Compound, Space group, System, measured, Theory, Remark, Result
SrCaNI, "P-3m1, no. 164", ε_biax = -0.5% in the (0001) plane, -, vdW-DF-cx, -, cell volume per atom 24.0 Å^3/atom
Sn6SiO8, "F-43m, no. 216", at p = 10 GPa, -, GGA-PBEsol, without LO-TO splitting, ω_max(Γ) 926 1/cm
Ba3In2O6, I4/mmm, "+2% uniaxial strain along [110], other dimensions held", "unstrained Ba3In2O6 (tetragonal, I4/mmm): band gap = 2.8 eV (powder)", r²SCAN50, -, calculated bandgap energy 5.04 eV
La3NOS2, "C2/m, no. 12", -, -, r²SCAN+D4, -, average high-frequency dielectric constant 5.592; orientationally averaged refractive index in the long-wavelength limit 2.365